First-principles data

crystal, space group, method, result, measured
Ca3BPO3, P6_3/mmc, DFT (PBEsol), density 2.710 g/cm3; average nearest-neighbor distance 1.946 Å; unit cell dimension a 5.033 Å; c-axis length 11.73 Å; average distance from the Ca site to its first coordination shell 2.417 Å, -
CoBaS2, P4/nmm, DFT (PBEsol), density 5.352 g/cm3; average nearest-neighbor distance 2.450 Å; unit cell dimension a 4.299 Å; c-axis length 8.741 Å; average of the 5 shortest interatomic distances from the Co site 2.269 Å, "a = 4.568, c = 8.942 Å (diffraction)"